Computed values

Task: estimate the HISS result for Sr$_{2}$IrPdO$_{6}$ (P$\bar{1}$).
Answer: largest local spin magnetic moment μ$_{spin}$ 1.463 μ_B

Q: What does PBEsol give for a (110) slab of TiMnRhGe (F$\bar{4}$3m) (thickness t = 6.3 Å)?
A: The largest local spin magnetic moment μ$_{spin}$ is 2.858 μ_B.

Task: estimate the PBEsol result for a (11$\bar{2}$0) slab of InMnGaF$_{6}$ (P312) (thickness t = 5.4 Å).
Answer: largest local spin magnetic moment μ$_{spin}$ 4.195 μ_B

Q: What does r2SCAN give for K$_{2}$MnCl$_{6}$ (Fm$\bar{3}$m)?
A: The largest local spin magnetic moment μ$_{spin}$ is 3.003 μ_B.

Task: estimate the PBEsol result for alpha-BiFeO$_{3}$.
Answer: largest local spin magnetic moment μ$_{spin}$ 3.389 μ_B
In the lab, BiFeO3 (R3c) shows an ordered moment of 4.11 μB (rhombohedrally distorted perovskite, single crystal, for Fe).

Task: estimate the r2SCAN result for a (110) slab of K$_{2}$NaCrH$_{6}$ (Fm$\bar{3}$m) (thickness t = 8.5 Å).
Answer: largest local spin magnetic moment μ$_{spin}$ 3.026 μ_B

Task: estimate the HISS result for a (100) slab of Sr$_{2}$NiO$_{3}$Cl (P4/nmm) (thickness t = 7.6 Å).
Answer: largest local spin magnetic moment μ$_{spin}$ 1.180 μ_B

Q: What does rMS-RPBEl give for Re substituting for Zr in ZrO2 (Pca21) (1 in 8) (remark: doubtful: differences from other cells or methods may come from unequal k-meshes, smearings or other settings)?
A: The largest local spin magnetic moment μ$_{spin}$ is 2.394 μ_B.